First-principles data

PET-OMAD-S (machine-learned potential) gives trigonal mercuric sulfide (HgS) [P3₂21] (remark: without LO-TO splitting) an ω_max(Γ) of 329 1/cm. In experiments on it, the highest zone-centre phonon is 342 cm⁻¹ (Raman and infrared spectroscopy).
MACE-MPA-0 (machine-learned potential) gives tetragonal Al₂CuRh [P4/mmm] (constrained to the NiCuAl₂ lattice) (remark: without LO-TO splitting) an ω_max(Γ) of 375 1/cm.
PBE predicts that tetragonal ordered Hf₀.₅Ti₀.₅Se₂ [I4₁/amd] (remark: without LO-TO splitting) has an ω_max(Γ) of 349 1/cm.
PET-MAD-S 1.6+D3(BJ) (machine-learned potential) gives NaBiF4 [R-3m] (remark: without LO-TO splitting) an ω_max(Γ) of 435 1/cm.
PBE predicts that a sheet of FeSe (+3% biaxial strain in its plane) (remark: doubtful; without LO-TO splitting) has an ω_max(Γ) of 310 1/cm.
SevenNet-0 (machine-learned potential) gives tetragonal ordered InP₀.₅Sb₀.₅ [P4̄m2] (remark: without LO-TO splitting) an ω_max(Γ) of 260 1/cm.
r2SCAN gives cubic LaLiCs₂I₆ [Fm3̄m] (remark: without LO-TO splitting) an ω_max(Γ) of 181 1/cm.
PBEsol predicts that anatase-type zirconium oxide [I4₁/amd] (constrained to the SnO₂ lattice) (remark: without LO-TO splitting) has an ω_max(Γ) of 627 1/cm. In the lab, unstrained ZrO2 (monoclinic, P21/c) shows a highest zone-centre phonon of 753 cm⁻¹ (powder, Raman spectroscopy).
r2SCAN gives rhombohedral HgNa₄P₂ [R3̄m] (remark: without LO-TO splitting) an ω_max(Γ) of 342 1/cm. In the lab, it shows a highest zone-centre phonon of 350 cm⁻¹ (powder, far-infrared absorption).
MACE-MPA-0+D3(BJ) (machine-learned potential) gives tetragonal TiPbO₂Te [P4/mmm] (remark: without LO-TO splitting) an ω_max(Γ) of 316 1/cm.
vdW-DF-cx gives h-BN [P63/mmc] (-1% uniaxial strain along [1-100]) (remark: without LO-TO splitting) an ω_max(Γ) of 1416 1/cm. As measured, unstrained BN (hexagonal, P63/mmc) has a highest zone-centre phonon of 1370 cm⁻¹ (Lorentz oscillator parameters from literature infrared data).
PBEsol gives rhombohedral Mg₂AsI [R3m] (remark: without LO-TO splitting) an ω_max(Γ) of 344 1/cm.
PBEsol predicts that orthorhombic indium monochloride (InCl) [Cmcm] (ε = +2.4% along [010], all other strain components zero) (remark: without LO-TO splitting) has an ω_max(Γ) of 126 1/cm.
PBE gives orthorhombic Ga₃YN₄ [Cmmm] (constrained to the YSc₃N₄ lattice) (remark: without LO-TO splitting) an ω_max(Γ) of 552 1/cm.
PBEsol predicts that InGaAsSb [Pmm2] (+0.75% biaxial strain in the (001) plane) (remark: without LO-TO splitting) has an ω_max(Γ) of 224 1/cm.
PET-OMAD-S (machine-learned potential) gives L12 ZnPt₃ [Pm3̄m] (constrained to the Pt₃Ag lattice) (remark: without LO-TO splitting) an ω_max(Γ) of 171 1/cm.
r2SCAN predicts that trigonal CuLiClBr [P3m1] (remark: without LO-TO splitting) has an ω_max(Γ) of 368 1/cm.
PBE gives cubic Co₂Hf [Fd3̄m] (at 9 GPa) (remark: without LO-TO splitting) an ω_max(Γ) of 347 1/cm.
PBEsol predicts that δ-TaN [Fm-3m] (remark: without LO-TO splitting) has an ω_max(Γ) of 415 1/cm.
PBE gives Na2PtO2 [Immm] (remark: without LO-TO splitting) an ω_max(Γ) of 529 1/cm.
PBE+D3(BJ) gives Hf3S4Se2 [P-3m1] (remark: without LO-TO splitting) an ω_max(Γ) of 326 1/cm.
r2SCAN gives cubic ordered CuI₀.₂₅Cl₀.₇₅ [P4̄3m] (remark: without LO-TO splitting) an ω_max(Γ) of 222 1/cm.
SevenNet-0 (machine-learned potential) predicts that PbSrHfSnO6 [P4/mmm] (remark: without LO-TO splitting) has an ω_max(Γ) of 761 1/cm.
SevenNet-0+D3(BJ) (machine-learned potential) gives Li3Cl2F [I4/mmm] (remark: without LO-TO splitting) an ω_max(Γ) of 485 1/cm.
PBE gives orthorhombic SnZnPAs [Pmm2] (remark: without LO-TO splitting) an ω_max(Γ) of 300 1/cm.
MACE-MPA-0 (machine-learned potential) predicts that HfVSn2S8 [C2/m] (remark: without LO-TO splitting) has an ω_max(Γ) of 323 1/cm.
MACE-MPA-0 (machine-learned potential) predicts that cubic ordered InSb₀.₂₅As₀.₇₅ [P4̄3m] ((001) biaxial strain, ε = +1%) (remark: without LO-TO splitting) has an ω_max(Γ) of 196 1/cm.
r2SCAN predicts that tetragonal hafnium dioxide (HfO₂) [P4₂/nmc] (remark: without LO-TO splitting) has an ω_max(Γ) of 676 1/cm. As measured, HfO2 (monoclinic, P21/c) has a highest zone-centre phonon of 774 cm⁻¹ (highest Raman-active mode, Raman spectroscopy).
PET-OMat-S (machine-learned potential) predicts that orthorhombic WHfSi₄ [Amm2] (remark: without LO-TO splitting) has an ω_max(Γ) of 399 1/cm.
LDA predicts that hexagonal ZrMoSe₄ [P6̄m2] (remark: without LO-TO splitting) has an ω_max(Γ) of 316 1/cm.
vdW-DF-C09 predicts that monoclinic SnZnGe₂O₇ [C2] (remark: without LO-TO splitting) has an ω_max(Γ) of 897 1/cm.
MACE-MPA-0 (machine-learned potential) gives Cd2SnSiO6 [R3] (remark: without LO-TO splitting) an ω_max(Γ) of 652 1/cm.